triclinic Li₂Ca₂P₆O₁₈·8H₂O (space group P1̄) by r2SCAN + SOC => r2SCAN gap with the coupling 6.12 eV
Sr3Pd4Ge4 (space group I-43m) by r2SCAN => theoretical band gap 0.00 eV
monoclinic PrLaBr₅ (space group P2₁/m) by r2SCAN+rVV10 shifted to the HSE06 gap => refractive index at 589 nm (at 42° from a) 2.06, refractive index at 589 nm (at 40° from c) 2.40, refractive index at 589 nm (along b) 2.43
tetragonal Pt₂MgSc (space group P4/mmm) by r2SCAN => field gradient Vzz (Sc) 1.63 ×10²¹ V/m², field gradient's asymmetry (Sc) 0.00, quadrupole coupling size (Sc) 8.65 MHz, highest NQR line (Sc) 1.85 MHz, field gradient Vzz (Mg) 0.47 ×10²¹ V/m², field gradient's asymmetry (Mg) 0.00
orthorhombic C₄H₃BF₂LiNO₄ (space group Pnma) by r2SCAN+rVV10 => shear modulus 7.0 GPa, Young's modulus 18.4 GPa, Poisson ratio 0.32, density 1.76 g/cm³, hydrostatic bulk modulus 16.4 GPa, universal anisotropy index 1.2
orthorhombic GaNiYGe₂ (space group Cmmm) by HSE06 => theoretical band gap 0.00 eV
Ho2Si4CN6 (space group P21/c) by r2SCAN (remark: 4f levels left out) => energy above hull 0.0 meV/atom, density 5.94 g/cm³
orthorhombic ZnPt₆Mg₅ (space group Immm) by r2SCAN => interband ε2 (0.5 eV) 39, interband ε2 (0.75 eV) 22, interband ε2 (1 eV) 19, interband ε2 (1.25 eV) 18, interband ε2 (1.5 eV) 18, interband ε2 (2 eV) 14
monoclinic C₉H₇NO₄Zn (space group C2/c) by r2SCAN+rVV10 => nearest neighbours (H–C) 1.08 Å, nearest neighbours (C–O) 1.25 Å, nearest neighbours (N–C) 1.35 Å, nearest neighbours (C–C) 1.39 Å, nearest neighbours (Zn–O) 1.97 Å
triclinic C₁₂H₄Cl₃O₅S₅ (space group P1̄) by r2SCAN+rVV10 => electrons per atom (filled shells, C 2p) 2.5, band centre from the valence band top (filled shells, C 2p) -6.27 eV, electrons per atom (filled shells, H 1s) 0.6, band centre from the valence band top (filled shells, H 1s) -7.69 eV, electrons per atom (filled shells, O 2p) 4.7, band centre from the valence band top (filled shells, O 2p) -4.25 eV
Hg2SICl (space group C2/m) by r2SCAN+rVV10 => hole mass (along b) 0.53 m_e, hole mass (along a) 15 m_e
hexagonal Co₂₁Nd₅B₄ (space group P6/mmm) by r2SCAN => nearest neighbours (Co–B) 2.06 Å, nearest neighbours (Co–Co) 2.41 Å, nearest neighbours (Nd–Co) 2.93 Å
Rb2FeF5 (space group Pnma) by r2SCAN+U => electron mass (along b) 22 m_e
NdNi4B (space group P6/mmm) by r2SCAN => width of hyperbolic range 0.00 eV, mean interband ε2 from 800 to 2500 nm 45
BaPd(SeO3)2 (space group C2/c) by HSE06 => theoretical band gap 3.41 eV [expt.: band gap 2.15 eV (powder, diffuse reflectance absorption edge)]
Mo2Rh9Pd (space group P4/mmm) by r2SCAN => colour CIELAB (L*) 89, colour CIELAB (a*) 1, colour CIELAB (b*) 0.00, colour CIELAB (C*) 1